Calculated properties

r²SCAN+rVV10 predicts that La5P4S in Immm (remark: metallic, and in good metals electrons carry most of the heat) has an electronic thermal conductivity by Wiedemann Franz at 300 K (r2SCAN) of 28 W/(m K), a bulk over shear modulus of 1.66, a longitudinal sound speed of 5.27 km/s, a transverse sound speed of 3.05 km/s, a mean sound speed of 3.38 km/s, a Debye temperature of 335 K and a minimum lattice thermal conductivity of 0.70 W/(m K).

r²SCAN gives orthorhombic TaTi3 in #25 a formation energy of 0.1 eV per atom.

r²SCAN+rVV10 predicts that rhombohedral PbCa3Cl8 in #166 has an electrons per atom (filled shells, Pb 6s) of 2.0, a band centre from the valence band top (filled shells, Pb 6s) of -5.70 eV, an electrons per atom (filled shells, Pb 6p) of 1.3, an electrons per atom (filled shells, Cl 3p) of 5.7 and a band centre from the valence band top (filled shells, Cl 3p) of -1.79 eV.

r²SCAN+rVV10 gives C8H10O3 in P21 a volume of 8 Å³ per atom. As measured, C8H10O3 (P21) has a volume of 9.18 Å³/atom (200 K, diffraction).

r²SCAN+rVV10 predicts that tetragonal BaCs2I2Cl2 in #139 has a theoretical least direct gap with spin-orbit coupling of 4.21 eV.

r²SCAN gives tetragonal TaTiGe2Sb2 in #99 an interband ε2 (0.5 eV) of 23, an interband ε2 (0.75 eV) of 18, an interband ε2 (1 eV) of 19, an interband ε2 (1.25 eV) of 14, an interband ε2 (1.5 eV) of 13 and an interband ε2 (2 eV) of 22.

r²SCAN predicts that orthorhombic V2NbB in #63 has a unscreened plasma energy of free electrons of 3.53 eV, a least unscreened plasma energy over polarisations of 2.64 eV, a lowest plasmon of 21.43 eV, a sunlight absorbed by an opaque piece of 42 %, a daylight through a 10 nm film of 18 % and a width of hyperbolic range of 0.00 eV.

r²SCAN gives monoclinic Zn2RhSc8 in #12 an elastic constant (C46) of 1.8 GPa.

r²SCAN gives orthorhombic In5TaTi6 in #65 an electrons per atom (filled shells, Ti 3d) of 2.9, a band centre from the Fermi level (filled shells, Ti 3d) of -1.38 eV, an electrons per atom (filled shells, Ta 5d) of 4.1, a band centre from the Fermi level (filled shells, Ta 5d) of -1.53 eV, an electrons per atom (filled shells, In 5s) of 1.1 and a band centre from the Fermi level (filled shells, In 5s) of -6.29 eV.

r²SCAN+U predicts that monoclinic Fe3O2F4 in #5 has a volume of 11 Å³ per atom.

r²SCAN predicts that monoclinic Pt2Pd3Ta2 in #12 has a states at Fermi level with spin-orbit coupling of 0.45 per eV per atom.

r²SCAN predicts that PbTi(PO4)2 in C2/c has a formation energy of -2.5 eV per atom.